Calculated properties

Q: What does HSE06 with spin-orbit coupling give for CaBi2Se4 (calcium bismuth selenide) (R-3m, #166)?
A: The calculated band gap is 0.41 eV.

Q: What does r²SCAN give for Sc6WGe (scandium tungsten germanide) (Amm2, #38)?
A: The volume per atom is 22.1 Å³/atom.

Q: What does r2SCAN+U give for LaBiNi2O6 (Pmc21)?
A: The maximum local magnetic moment is 1.43 μB, the saturation magnetization is 0.20 T, the absolute spin polarisation at the Fermi level is 100 % and the energy change from FM to the most stable non-FM ordering is 36 meV per magnetic atom.

Q: What does r²SCAN give for CoNi3As4 (cobalt nickel arsenide) (P6_3/mmc, #194)?
A: The E_form is -0.26 eV per atom.

Q: What does r²SCAN give for Al2Ca2SiO7 (P2_1, #4)?
A: The volume per atom is 12.4 Å³/atom.
When Al2Ca2SiO7 (P-421m) is measured, the volume is 12.57 Å³/atom (diffraction).

Task: estimate the r²SCAN result for LuTiO2 (lutetium titanium oxide) (Fm-3m, #225).
Answer: D_calc 9.92 g/cm^3, decomposition energy (negative if stable) 929 meV per atom, cohesive energy (E_coh) 5.90 eV per atom and electronic density of states at the Fermi level N(E_F) 0.32 per eV per atom

Task: estimate the r2SCAN+rVV10 result for KMg(OH)3 (R3).
Answer: volume per atom 9.5 Å³/atom

Q: What does r2SCAN+U give for FeMn2OF5 (P-42_1m, #113)?
A: The maximum local magnetic moment is 4.24 μB, the saturation magnetization is 0.00 T and the energy change from FM to the most stable non-FM ordering is -81.9 meV per magnetic atom.